NdGaO3 [Pnma] | optB88-vdW (remark: without LO-TO splitting) | highest-frequency Γ mode without LO–TO splitting 648 1/cm
hausmannite (manganese(II,III) oxide) | vdW-DF-cx (remark: without LO-TO splitting) | highest-frequency Γ mode without LO–TO splitting 594 1/cm [experiment: highest zone-centre phonon = 660 cm⁻¹ (tetragonal spinel, single crystal, 300 K, Raman scattering)]
B2 thallium chloride | RPBE (remark: negative for an imaginary frequency, so the structure is unstable in this method; without LO-TO splitting) | highest-frequency Γ mode without LO–TO splitting -43 1/cm [experiment: zone-centre TO phonon = 64 cm⁻¹ (far-infrared spectroscopy)]
rutile magnesium fluoride [P4_2/mnm, No. 136] | PET-OMat, harmonic, on a structure that the potential relaxed and DFT didn't (remark: without LO-TO splitting) | highest-frequency Γ mode without LO–TO splitting 491 1/cm [experiment: highest zone-centre phonon = 515 cm⁻¹ (polarized Raman scattering at room temperature)]
tetrapotassium hexaniobate [Pna2_1, No. 33] | PET-OMat, harmonic, on a structure that the potential relaxed and DFT didn't (remark: without LO-TO splitting) | highest-frequency Γ mode without LO–TO splitting 885 1/cm
hcp Mg [P63/mmc] | revPBE (remark: without LO-TO splitting) | highest-frequency Γ mode without LO–TO splitting 244 1/cm [experiment: highest zone-centre phonon = 7.23 THz (hcp, 290 K, Γ3+ mode, from force-constant fit to measured phonon data)]
zinc-blende InAs [F-43m] | vdW-DF3-opt2 (remark: without LO-TO splitting) | highest-frequency Γ mode without LO–TO splitting 204 1/cm [experiment: highest zone-centre phonon = 216.3 cm⁻¹ (Raman line scan)]
antimony selenoiodide [Pnma, No. 62] | PBE0 (remark: without LO-TO splitting) | highest-frequency Γ mode without LO–TO splitting 232 1/cm [experiment: SbSeI (Pnma): highest zone-centre phonon = 206 cm⁻¹ (film, Raman scattering)]
rock-salt RbCl [Fm-3m] | vdW-DF2 (remark: without LO-TO splitting) | highest-frequency Γ mode without LO–TO splitting 121 1/cm [experiment: RbCl (Fm-3m): highest zone-centre phonon = 118 cm⁻¹ (film, far-infrared transmission)]
orthorhombic antimony trisulfide | r²SCAN+rVV10, harmonic (remark: without LO-TO splitting) | highest-frequency Γ mode without LO–TO splitting 344 1/cm
perovskite KMgF3 [Pm-3m] | revTPSS (remark: without LO-TO splitting) | highest-frequency Γ mode without LO–TO splitting 453 1/cm [experiment: highest zone-centre phonon = 456.7 cm⁻¹ (single crystal, infrared reflectivity at room temperature)]
V2GeC [P6_3/mmc, No. 194] | DFT (LDA) (remark: without LO-TO splitting) | highest-frequency Γ mode without LO–TO splitting 713 1/cm
NaCl-type lithium hydride | revPBE+D3 (remark: without LO-TO splitting) | highest-frequency Γ mode without LO–TO splitting 755 1/cm [experiment: highest zone-centre phonon = 592.4 cm⁻¹]
ε-iron monosilicide [P2_13, No. 198] | r²SCAN0 (remark: without LO-TO splitting) | highest-frequency Γ mode without LO–TO splitting 437 1/cm [experiment: highest zone-centre phonon = 454 cm⁻¹ (cubic B20, single crystal, 4 K, far-infrared reflectivity)]
silicon | DFT-HSE06 (remark: without LO-TO splitting) | highest-frequency Γ mode without LO–TO splitting 528 1/cm [experiment: highest zone-centre phonon = 519.5 cm⁻¹ (diamond, Raman)]
3R-copper gallium oxide | DFT-HSE06 (remark: without LO-TO splitting) | highest-frequency Γ mode without LO–TO splitting 729 1/cm [experiment: highest zone-centre phonon = 729 cm⁻¹ (rhombohedral delafossite, Raman spectroscopy)]
zero-dimensional perovskite Cs4PbBr6 [R-3c] | r²SCANh (remark: without LO-TO splitting) | highest-frequency Γ mode without LO–TO splitting 123 1/cm [experiment: Cs4PbBr6 (R-3c): highest zone-centre phonon = 126 cm⁻¹ (film, Raman spectroscopy)]
CoSb3 [Im-3] | r²SCAN0 (remark: without LO-TO splitting) | highest-frequency Γ mode without LO–TO splitting 287 1/cm [experiment: highest zone-centre phonon = 275 cm⁻¹ (infrared reflectivity)]
B1 strontium selenide | DFT (LDA) (remark: without LO-TO splitting) | highest-frequency Γ mode without LO–TO splitting 143 1/cm [experiment: zone-centre TO phonon = 141 cm⁻¹]
ZnCo2O4 [Fd-3m] | B3LYP (remark: without LO-TO splitting) | highest-frequency Γ mode without LO–TO splitting 726 1/cm [experiment: ZnCo2O4 (Fd-3m): highest zone-centre phonon = 717.8 cm⁻¹ (film, resonance Raman)]
B1 potassium bromide | r²SCAN-L (remark: without LO-TO splitting) | highest-frequency Γ mode without LO–TO splitting 117 1/cm [experiment: KBr (Fm-3m): highest zone-centre phonon = 115 cm⁻¹ (film, far-infrared transmission)]
aluminum antimonide | optB86b-vdW (remark: without LO-TO splitting) | highest-frequency Γ mode without LO–TO splitting 308 1/cm [experiment: highest zone-centre phonon = 319 cm⁻¹ (infrared reststrahlen reflectivity)]
ferroelectric sodium nitrite | vdW-DF-cx (remark: without LO-TO splitting) | highest-frequency Γ mode without LO–TO splitting 1316 1/cm [experiment: highest zone-centre phonon = 1327 cm⁻¹ (powder, Raman)]
spinel zinc manganite | BEEF-vdW (remark: without LO-TO splitting) | highest-frequency Γ mode without LO–TO splitting 630 1/cm [experiment: highest zone-centre phonon = 679 cm⁻¹ (tetragonal spinel, ceramic, 300 K, micro-Raman scattering)]